SevenNet-l3i5 (machine-learned potential) predicts that Zr6NiIn2 [P-62m] has a V/N of 22 A^3/atom.

DFT-PBEsol gives TiCo5 [F-43m] ((001) biaxial strain, ε∥ = +2.25%, ε⊥ = 0) (remark: doubtful) a strain energy of 14.98 meV atom⁻¹ and an average in-plane stress (tensile positive) of 9.539 GPa.

optB88-vdW gives graphite (C) [P63/mmc] (+4.5% shear strain between [11-20] and [0001]) a strain energy of 0.254 meV atom⁻¹ and a shearing stress (τ) of 0.206 GPa.

In the lab, unstrained Cu3PSe4 (Pmn21) shows a band gap of 1.4 eV (powder, 295 K, diffuse reflectance). DFT-r2SCAN predicts that enargite-type Cu3PSe4 (uniaxial strain ∥ [100]: +1%) has a calculated min. direct gap of 0.345 eV.

DFT-r2SCAN gives Cs2RbInF6 [Fm-3m] an E_form of -3.0 eV atom⁻¹.

Experimentally, unstrained Mn3Ga (I4/mmm) has an ordered moment of 3 μB (powder, for Mn, neutron diffraction). r²SCAN-L predicts that cubic Mn3Ga [Fm-3m] ((111) in-plane biaxial strain of +3%) has a density of electronic states g(E) within roughly 0.2 eV on either side of the Fermi level of 0.621 states/eV per atom, a mean magnitude of the group velocity on the Fermi surface of 2.230 10⁵ m/s and a maximum local spin moment of 3.209 μB.

WC gives Hf7In [Cmmm] (at 3 GPa) a density of electronic states g(E) within roughly 0.2 eV on either side of the Fermi level of 1.113 states/eV per atom.

DFT-PBEsol predicts that Co7GeSi6 [P4/mmm] has a density of electronic states g(E) within roughly 0.4 eV on either side of the Fermi level of 0.651 states/eV per atom, a spin polarisation in the vicinity of the Fermi level of -25.03 % and a maximum local spin moment of 0.522 μB.

LDA (VWN) gives PbCd4S5 [I4/mmm] a calculated band gap of 0.0 eV.

vdW-DF3-opt1 gives ZnMoO4 [I41/a] a directional harmonic mean hole mass ⟨1/mh*⟩⁻¹ of 3.138 m_0.

AM05+SOC predicts that Co4CuAl3 [Pmmm] (under 1.5 GPa pressure) has a density of electronic states g(E) within roughly 0.2 eV on either side of the Fermi level of 0.638 states/eV per atom, a maximum local spin moment of 0.488 μB and a maximum magnitude of the site-projected orbital moment of 0.031 μB.

DFT-r2SCAN predicts that Mg4Sn3 [Immm] (under 1 GPa pressure) (remark: doubtful: the k-mesh, or the interpolation on it, may be too coarse) has an a-axis lattice constant of 3.250 Å, a lattice parameter b of 4.308 Å, a c of 22.82 Å, a shortest Mg nearest-neighbour distance of 3.062 Å and a maximum first-shell bond length around magnesium of 3.315 Å.

DFT-PBEsol predicts that ordered WNi3Si0.5Ge1.5 [I4mm] has a calculated band gap of 0.0 eV.

SOGGA gives MnCoZrSi2 [I-4m2] a V/N of 14 A^3/atom.

HSE06+BSE predicts that C10H6Ga2F4N4 [C2/m] (+3% strain along the [001] axis, no transverse cell relaxation) has a binding energy of the lowest Q = 0 exciton of 1.548 eV, a spectral position of the lowest-energy bright exciton of 3.584 eV and a BSE refractive index at 589 nm of 1.825.

LAK gives PbCO3 [Pmmn] (fixed BaCO3 cell) (remark: doubtful) a directional harmonic mean hole mass ⟨1/mh*⟩⁻¹ of 2.847 m_0.

PET-OMat-S (machine-learned potential) gives Sc6Ni3Zn3BC2 [C2/m] (remark: without LO-TO splitting) a highest-frequency Γ mode without LO–TO splitting of 824 1/cm.

DFT-HSE06 predicts that Mn4FePtNi4 [P4mm] ((001) in-plane biaxial strain of -0.8%) has a V/N of 13 A^3/atom.

DFT-PBEsol predicts that Cd2ZnO2Cl2 [C2/m] has an E_form of -1.1 eV atom⁻¹.

DFT-r2SCAN predicts that FeGaO4 [I41md] ((001) in-plane biaxial strain of -1.6%) has an a-axis lattice constant of 6.166 Å, a c of 5.852 Å, a calculated density of 5.660 g cm⁻³, a nearest-neighbor distance averaged over all atoms of 1.823 Å, a shortest Ga nearest-neighbour distance of 1.888 Å and a maximum first-shell bond length around gallium of 1.960 Å.

AM05 predicts that TiPtO4 [Imm2] has a density of electronic states g(E) within roughly 0.4 eV on either side of the Fermi level of 0.169 states/eV per atom.

DFT-PBEsol gives ordered Pb2SnS0.5Te2.5 [P3m1] a GH of 27.63 GPa, a Hill-averaged Young's modulus of 69.35 GPa, a C11 of 81.68 GPa, a C12 of 24.20 GPa and a C13 of 36.35 GPa.

SevenNet-0 (machine-learned potential) gives AgCuZnGeTe4 [I-4] (+2% biaxial strain in the (001) plane) a strain energy of 2.483 meV atom⁻¹ and an average in-plane stress (tensile positive) of 0.654 GPa.

DFT (LDA) gives C4H4TlI3N2 [P-1] (remark: doubtful) an electron band mass of 2.02 m_0.